{"compound": "RuCoAl4", "space_group": "R-3m, no. 166", "method": "WC", "electronic DOS in a window of about ±0.4 eV centered on the Fermi energy [states/eV per atom]": 0.521}
{"compound": "Ni2B", "space_group": "I4/mcm", "system": "Ga substituting for B, 12.5% Ga", "method": "r2SCAN", "electronic DOS in a window of about ±0.4 eV centered on the Fermi energy [states/eV per atom]": 0.655}
{"compound": "ordered W0.5Mo0.5Se0.25Te1.75", "space_group": "Pm, no. 6", "method": "rVV10", "electronic DOS in a window of about ±0.4 eV centered on the Fermi energy [states/eV per atom]": 0.319}
{"compound": "Li2MnCoP2", "space_group": "P-4m2, no. 115", "system": "Zn substituting for Co, site fraction 1/8", "method": "PBEsol", "electronic DOS in a window of about ±0.4 eV centered on the Fermi energy [states/eV per atom]": 0.478}
{"compound": "ReMoO6", "space_group": "P4mm, no. 99", "method": "PBEsol", "electronic DOS in a window of about ±0.4 eV centered on the Fermi energy [states/eV per atom]": 0.163}
{"compound": "C15 HfV2", "space_group": "Fd-3m", "system": "W substituting for Hf, 25% W", "method": "LDA", "electronic DOS in a window of about ±0.4 eV centered on the Fermi energy [states/eV per atom]": 1.459}
{"compound": "Sc4Co7Ge6", "space_group": "Im-3m", "method": "PBEsol", "electronic DOS in a window of about ±0.4 eV centered on the Fermi energy [states/eV per atom]": 0.615}
{"compound": "ordered TiVGe0.5Si3.5", "space_group": "C2, no. 5", "system": "Cu substituting for Si (next to 5 Si, 3 Ti and 2 V), 14.3% Cu doping", "method": "PBE", "electronic DOS in a window of about ±0.4 eV centered on the Fermi energy [states/eV per atom]": 0.530}
{"compound": "Ge7C", "space_group": "P3m1, no. 156", "system": "neutral missing Ge atom (site 7 of 7), periodic cell with 32 atoms", "method": "PBE", "remark": "doubtful", "electronic DOS in a window of about ±0.4 eV centered on the Fermi energy [states/eV per atom]": 0.224}
{"compound": "TiSn2SSe5", "space_group": "Cm, no. 8", "system": "Bi substituting for Sn (next to 1 S and 5 Se), site fraction 1/6", "method": "PBE+D3(BJ)", "electronic DOS in a window of about ±0.4 eV centered on the Fermi energy [states/eV per atom]": 0.290}
{"compound": "IrPt2NiAl4", "space_group": "Pmm2, no. 25", "system": "Cd substituting for Al (next to 6 Al, 2 Ir and 6 Pt), 12.5% Cd doping", "method": "WC", "electronic DOS in a window of about ±0.4 eV centered on the Fermi energy [states/eV per atom]": 0.354}
{"compound": "WVS2Te2", "space_group": "P-6m2", "method": "LDA", "electronic DOS in a window of about ±0.4 eV centered on the Fermi energy [states/eV per atom]": 0.481, "spin polarization around the Fermi energy [%]": -15.06, "max. atomic spin moment ms [μB]": 0.529}
{"compound": "ordered Hf0.25Zr0.25Ti0.5N", "space_group": "I-4m2, no. 119", "system": "vanadium substituting for Ti (site 2 of 2), site fraction 1/8", "method": "WC", "electronic DOS in a window of about ±0.4 eV centered on the Fermi energy [states/eV per atom]": 0.415, "spin polarization around the Fermi energy [%]": 3.82, "net spin magnetisation per cell [μB]": 1.487, "max. atomic spin moment ms [μB]": 1.482}
{"compound": "TiN", "space_group": "I4/mmm", "system": "neutral Ti vacancy, under -4.5% of biaxial strain in the (001) plane, 32-atom cell", "method": "PBEsol", "electronic DOS in a window of about ±0.4 eV centered on the Fermi energy [states/eV per atom]": 0.362}
{"compound": "Si4CGe3", "space_group": "Amm2", "system": "neutral C vacancy, 32-atom cell", "method": "PBE", "electronic DOS in a window of about ±0.4 eV centered on the Fermi energy [states/eV per atom]": 0.245}
{"compound": "MgY2Ge2", "space_group": "P4/mbm, no. 127", "method": "PBEsol", "electronic DOS in a window of about ±0.4 eV centered on the Fermi energy [states/eV per atom]": 0.326}
{"compound": "RuCoAl2", "space_group": "P4/mmm, no. 123", "method": "r2SCAN", "electronic DOS in a window of about ±0.4 eV centered on the Fermi energy [states/eV per atom]": 0.523}
{"compound": "Sr2ZrRuO6", "space_group": "I4/m", "method": "LDA", "electronic DOS in a window of about ±0.4 eV centered on the Fermi energy [states/eV per atom]": 0.342, "spin polarization around the Fermi energy [%]": -43.29, "max. atomic spin moment ms [μB]": 1.026}
{"compound": "InGaNAs", "space_group": "P3m1", "system": "neutral Cu interstitial, 36-atom cell", "method": "PBEsol", "electronic DOS in a window of about ±0.4 eV centered on the Fermi energy [states/eV per atom]": 0.099}
{"compound": "fcc nickel", "method": "LDA", "electronic DOS in a window of about ±0.4 eV centered on the Fermi energy [states/eV per atom]": 1.593, "spin polarization around the Fermi energy [%]": -60.04, "max. atomic spin moment ms [μB]": 0.636, "observed": "ordered moment = 0.62 μB (for Ni, neutron scattering)"}
{"compound": "fcc rhodium metal", "method": "r2SCAN", "electronic DOS in a window of about ±0.4 eV centered on the Fermi energy [states/eV per atom]": 1.323}
{"compound": "CuPt-ordered Ga2AsSb", "space_group": "R3m", "method": "PBE+D3(BJ)", "remark": "doubtful", "electronic DOS in a window of about ±0.4 eV centered on the Fermi energy [states/eV per atom]": 0.043}
{"compound": "Ca3ZnCu2O6", "space_group": "P2/m", "method": "optB86b-vdW", "electronic DOS in a window of about ±0.4 eV centered on the Fermi energy [states/eV per atom]": 0.147}
{"compound": "PtPdSi", "space_group": "I-4m2, no. 119", "method": "PBEsol", "electronic DOS in a window of about ±0.4 eV centered on the Fermi energy [states/eV per atom]": 0.418}
{"compound": "Zr2CN", "space_group": "P-3m1, no. 164", "system": "neutral missing Zr atom (next to 6 C), periodic cell with 36 atoms", "method": "PBE", "electronic DOS in a window of about ±0.4 eV centered on the Fermi energy [states/eV per atom]": 0.300}
{"compound": "Os (osmium)", "space_group": "Cmcm, no. 63", "method": "PW91", "electronic DOS in a window of about ±0.4 eV centered on the Fermi energy [states/eV per atom]": 0.624}
{"compound": "CrMnO4", "space_group": "Cmmm, no. 65", "system": "neutral missing Cr atom, periodic cell with 24 atoms", "method": "PBEsol", "electronic DOS in a window of about ±0.4 eV centered on the Fermi energy [states/eV per atom]": 0.421, "spin polarization around the Fermi energy [%]": -25.01, "net spin magnetisation per cell [μB]": 7.88, "max. atomic spin moment ms [μB]": 2.247}
{"compound": "Hf2Ti3CN4", "space_group": "R3m, no. 160", "system": "S substituting for N (site 1 of 4), 25% S doping", "method": "rSCAN", "electronic DOS in a window of about ±0.4 eV centered on the Fermi energy [states/eV per atom]": 0.373}
{"compound": "MgAl3B8", "space_group": "Pmmm", "system": "neutral Al vacancy (site 2 of 2), 48-atom cell", "method": "PBEsol", "electronic DOS in a window of about ±0.4 eV centered on the Fermi energy [states/eV per atom]": 0.113}
{"compound": "Si2CGe", "space_group": "R3m, no. 160", "method": "PBE+D3", "electronic DOS in a window of about ±0.4 eV centered on the Fermi energy [states/eV per atom]": 0.156}
{"compound": "body-centered cubic tantalum", "method": "r2SCAN+rVV10", "electronic DOS in a window of about ±0.4 eV centered on the Fermi energy [states/eV per atom]": 1.225}
{"compound": "ordered Hf0.5Ti0.5Si2", "space_group": "Amm2, no. 38", "system": "neutral missing Ti atom, periodic cell with 30 atoms", "method": "r2SCAN", "electronic DOS in a window of about ±0.4 eV centered on the Fermi energy [states/eV per atom]": 0.227}